Formula; Space group; System; experiment; Functional; Result
BaI2LaP; P-6m2; at 6 GPa; -; r²SCAN+rVV10; "lattice parameter a 4.554 angstrom; c 10.89 angstrom; density 4.763 g cm⁻³; average nearest-neighbor distance 3.057 angstrom; ⟨d⟩ from the La site to its 3 NNs 2.630 angstrom"
La3MnNi2Si7; Amm2; -; -; GGA-PBE; "lattice parameter a 4.265 angstrom; cell parameter along the b axis 4.146 angstrom; c 26.43 angstrom"
AgScSn; P-62m; -; a = 7.082, c = 4.339 Å (293 K, diffraction); r²SCAN; "lattice parameter a 7.152 angstrom; c 4.328 angstrom; density 7.055 g cm⁻³; average nearest-neighbor distance 2.845 angstrom"
Cu5NiSn2; Pm; +0.8% axial strain in the [001] direction; -; GGA-PBEsol; "lattice parameter a 4.663 angstrom; cell parameter along the b axis 4.277 angstrom; c 5.446 angstrom; density 9.385 g cm⁻³; average nearest-neighbor distance 2.579 angstrom; shortest Cu–neighbor distance in the first coordination shell 2.546 angstrom"
HfZrO4; I41/a; +2.4% uniaxial strain along [001]; -; GGA-PBEsol; "lattice parameter a 5.036 angstrom; c 10.55 angstrom; density 8.282 g cm⁻³; average nearest-neighbor distance 2.049 angstrom; shortest Zr–neighbor distance in the first coordination shell 2.070 angstrom; distance from Zr to its farthest first-shell neighbor 2.070 angstrom"
MoP; P-6m2; -; a = 3.23 Å (hP2), density = 7.34 g/cm³; GGA-PBE; "lattice parameter a 3.244 angstrom; c 3.194 angstrom; density 7.240 g cm⁻³; average nearest-neighbor distance 2.461 angstrom"
AlInO6Zn3; R3m; biaxially strained by -2% in the (0001) plane; -; GGA-PBE; "lattice parameter a 3.229 angstrom; c 42.59 angstrom; density 5.621 g cm⁻³; average nearest-neighbor distance 1.971 angstrom; shortest O–neighbor distance in the first coordination shell 1.864 angstrom; distance from O to its farthest first-shell neighbor 2.189 angstrom"
MoO5Sn; P21/m; -; -; rev-vdW-DF2; "lattice parameter a 6.534 angstrom; cell parameter along the b axis 3.881 angstrom; c 6.990 angstrom; density 5.524 g cm⁻³; average nearest-neighbor distance 1.879 angstrom; angle between the a and c axes of the conventional cell 91.72 degrees"
Ba3O9Ti2Zr; P4mm; +1% axial strain in the [001] direction; -; r²SCAN; "lattice parameter a 4.070 angstrom; c 12.31 angstrom; density 6.048 g cm⁻³; average nearest-neighbor distance 2.155 angstrom"
Ba2SnTiO6; Amm2; -; -; GGA-PBEsol; "lattice parameter a 8.048 angstrom; cell parameter along the b axis 5.781 angstrom; c 5.806 angstrom; density 6.606 g cm⁻³; average nearest-neighbor distance 2.121 angstrom; shortest Ti–neighbor distance in the first coordination shell 1.853 angstrom"
Al2NP; P3m1; -; -; r²SCAN+D3(BJ); "lattice parameter a 3.329 angstrom; c 16.95 angstrom; density 3.029 g cm⁻³; average nearest-neighbor distance 2.064 angstrom"
trigonal GeSb4Te7; -; biaxially strained by +1% in the (0001) plane; unstrained GeSb4Te7 (trigonal, P-3m1): a = 4.25, c = 23.852 Å, density = 6.503 g/cm³ (calculated from lattice parameters); rVV10; "lattice parameter a 4.422 angstrom; c 23.68 angstrom; density 6.016 g cm⁻³; average nearest-neighbor distance 3.084 angstrom; shortest Sb–neighbor distance in the first coordination shell 3.068 angstrom; distance from Sb to its farthest first-shell neighbor 3.257 angstrom"
rock-salt SeSr; -; -; a = 6.243 Å (NaCl type, 298 K), density = 4.54 g/cm³; GGA-PBEsol; "lattice parameter a 6.208 angstrom; density 4.625 g cm⁻³; average nearest-neighbor distance 3.104 angstrom"
C4HfMgOs2; P4mm; -; -; GGA-PBE; "lattice parameter a 3.648 angstrom; c 7.330 angstrom; density 10.75 g cm⁻³; average nearest-neighbor distance 1.775 angstrom"
AgAlCuPt; Pmmm; +1.2% axial strain in the [001] direction; -; GGA-PBE; "lattice parameter a 3.618 angstrom; cell parameter along the b axis 3.889 angstrom; c 4.229 angstrom; density 10.98 g cm⁻³; average nearest-neighbor distance 2.656 angstrom; shortest Cu–neighbor distance in the first coordination shell 2.656 angstrom"
Au; Fm-3m; -; a = 4.078 Å (fcc), density = 19.32 g/cm³ (fcc, 273 K); GGA-PBEsol; "lattice parameter a 4.103 angstrom; density 18.93 g cm⁻³; average nearest-neighbor distance 2.902 angstrom"